tetragonal strontium selenate [I4$_1$/a], (001) in-plane biaxial strain of -2.25% | DFT (PBEsol) | strain-induced change in total energy: 6.743 meV/atom | mean in-plane normal stress in the tension-positive convention: -3.615 GPa
tetragonal KRbTe [P4/nmm] | PET-OMat-S (machine-learned potential) | ΔE$_f$: -1.00 eV atom⁻¹
rhombohedral Ge$_4$HfN$_8$Si [R3m] | PET-OMat-S (machine-learned potential) | ΔE$_f$: -0.31 eV atom⁻¹
AlNbO4 [P2/c], -2% biaxial strain in the (100) plane | r2SCAN meta-GGA | unit cell dimension a: 4.626 Å | b-axis length: 5.341 Å | lattice parameter c: 4.769 Å | ρ$_{calc}$: 5.189 g/cm3 | ⟨d$_{NN}$⟩: 1.878 Å | distance from oxygen to the closest atom in its first coordination shell: 1.865 Å
rhombohedral Pb$_4$PtS$_4$Se [R$\bar{3}$m] | HSE06 hybrid DFT | ΔE$_f$: -0.37 eV atom⁻¹
monoclinic Mg$_3$S$_2$SeTe$_3$Zn$_3$ [Cm], +2% axial strain along [010] at fixed cross-section | DFT (PBEsol) | strain-induced change in total energy: 2.586 meV/atom | uniaxial stress σ (positive in tension): 1.571 GPa
tetragonal F$_4$Fr$_2$H$_2$InK [I4/mmm] | DFT (PBEsol) (remark: doubtful) | harmonic average of the effective mass of holes over crystal directions: 6.236 m_e
SrMgPd2 [R-3m] | r2SCAN meta-GGA (remark: without LO-TO splitting) | highest Γ-point phonon frequency: 281 1/cm
Ni4SiGe [Imma] | MACE-MPA-0 (machine-learned potential) | lowest zone-center optical phonon frequency (negative if imaginary): 61.58 1/cm
orthorhombic Nb$_5$Pd [Cmmm] | DFT (PBEsol) | lowest zone-center optical phonon frequency (negative if imaginary): 112.3 1/cm
tetragonal GeLa$_4$Ru$_4$Si$_3$ [I4mm] | DFT (PBEsol) | bulk modulus B: 79 GPa
monoclinic HfSe$_4$Ti [C2/m] | r2SCAN+D3(BJ) | volume per atom: 23.6 Å3/atom
ilmenite-type sodium manganese trichloride, (11$\bar{2}$0) in-plane biaxial strain of +3% | r2SCAN meta-GGA | lowest zone-center optical phonon frequency (negative if imaginary): 84.96 1/cm
cubic Gd$_3$OY [Pm$\bar{3}$m], at p = 0.5 GPa | HSE06 hybrid DFT | lowest zone-center optical phonon frequency (negative if imaginary): 91.24 1/cm
monoclinic Al$_3$GaN$_2$P$_2$ [Pm] | DFT (PBEsol) | volume per atom: 14.9 Å3/atom
2H-SnS2 [P-3m1], +1.6% uniaxial strain along [11-20], other dimensions held | r2SCAN+D3(BJ) | ⟨d$_{NN}$⟩: 2.564 Å | distance from tin to the closest atom in its first coordination shell: 2.564 Å | distance from tin to the furthest atom in its first coordination sphere: 2.584 Å
tetragonal At$_4$Ba$_4$Cl$_3$F [I$\bar{4}$2m] | DD-RSH-CAM | calculated lowest direct band-gap energy E$_{dir}$: 5.100 eV
trigonal vanadium hemicarbide [P$\bar{3}$1m] | HSE06 hybrid DFT | ΔE$_f$: -0.65 eV atom⁻¹ [experiment: V2C (phase not stated): formation enthalpy -147.5 kJ/mol (298 K)]
tetragonal Ag$_2$ClCs$_3$ [P4/mmm] | SevenNet-l3i5 (machine-learned potential) | ΔE$_f$: -0.57 eV atom⁻¹
tetragonal Ag$_3$InMg$_4$ [P4/mmm] | HSE06 hybrid DFT | bulk modulus B: 57 GPa
tetragonal lead(IV) fluoride [I4$_1$/amd] | HSE06+BSE | RI at 589 nm (incl. excitons): 1.945
ε-indium(II) selenide, at p = 2 GPa | rev-vdW-DF2 | calculated energy gap: 0.24 eV [experiment: InSe (P-6m2) at ambient pressure: band gap 1.31 eV (4 K, near-band-edge photoluminescence peak)]
cubic CHf$_3$N$_3$Zr [Pm$\bar{3}$m], (110) in-plane biaxial strain of -0.8% | DFT (PBEsol) | volume per atom: 11.6 Å3/atom
cubic GeNb$_7$ [Pm$\bar{3}$] | PET-OMat-S (machine-learned potential) | volume per atom: 18.1 Å3/atom
orthorhombic AsGa$_4$NP$_2$ [Pmm2] | HSE06 hybrid DFT | calculated lowest direct band-gap energy E$_{dir}$: 1.013 eV
CsKAuAs [Ama2] | DFT (PBEsol) (remark: without LO-TO splitting) | highest Γ-point phonon frequency: 210 1/cm
Al2Ga2S5Se [C2] | MS-B86bl | volume per atom: 18.5 Å3/atom
cubic AlSc$_2$Tl [Fm$\bar{3}$m] | DFT (PBEsol) | density of states within about 0.2 eV of the Fermi energy: 0.628 states/eV per atom | average v$_F$: 2.956 10⁵ m/s
tetragonal BLi$_2$N$_2$Rb [I4/mmm] | r2SCAN meta-GGA (remark: doubtful: two programs disagree under PBEsol) | κ$_L$,c(300 K): 2.132 W/m·K
hexagonal AsAuMg [P6$_3$mc] | r2SCAN-L | density of states within about 0.2 eV of the Fermi energy: 0.133 states/eV per atom
antiperovskite InLa$_3$O, uniaxially strained by +2.25% along [110] | r2SCAN meta-GGA | volume per atom: 26.6 Å3/atom
AgHSe [Aem2], +1% biaxial strain in the (100) plane | r2SCAN+D3(BJ) | calculated energy gap: 1.38 eV